When NiPt3S4 (No. 84) is calculated with HSE06, the calculated Eg is 1.41 eV.

When F2O11Se6 (No. 5) is calculated with HSE06, the calculated Eg is 5.17 eV.

When AuSn2P3 (Cc) is calculated with HSE06, the calculated Eg is 0.00 eV.

We ran r2SCAN on InNb3S6 (No. 189) and found that its calculated Eg is 0.00 eV.

When Bi3NaS5 (No. 12) is calculated with DD-RSH-CAM with spin-orbit coupling, the calculated Eg is 1.07 eV.

When Ge5P12Se5 (No. 6) is calculated with r2SCAN+rVV10, the calculated Eg is 0.71 eV.

We ran TASK on PSi (No. 188) and found that its calculated Eg is 1.25 eV. Measurements on PSi (Cmc21) find a band gap of 1.71 eV.

We ran HSE06 on Al6O12Te (No. 12) and found that its calculated Eg is 4.10 eV.

We ran HSE06 on marcasite-type OsSb2 and found that its calculated Eg is 0.82 eV. Experimentally, it has a band gap of 0.21 eV (powder, 298 K, diffuse reflectance).

We ran HSE06 on BeO4W (No. 141) and found that its calculated Eg is 3.61 eV.

When BH4I7In4Tl4 (No. 6) is calculated with r2SCAN+rVV10, the calculated Eg is 1.96 eV.

When stannite Ag2CdGeSe4 (I-42m) is calculated with HSE06, the calculated Eg is 0.85 eV.

When BiLaO4 (No. 36) is calculated with HSE06, the calculated Eg is 2.44 eV.

We ran HSE06 on Ge5N8Zn2 (No. 111) and found that its calculated Eg is 2.86 eV.

When HfZrO3S (P21/c) is calculated with HSE06, the calculated Eg is 2.86 eV.

When ordered BiOI0.5Cl0.5 (No. 129) is calculated with HSE06, the calculated Eg is 2.38 eV. Experiment gives BiOI0.5Cl0.5 (alloy, P4/nmm) a band gap of 1.86 eV (optical absorption edge).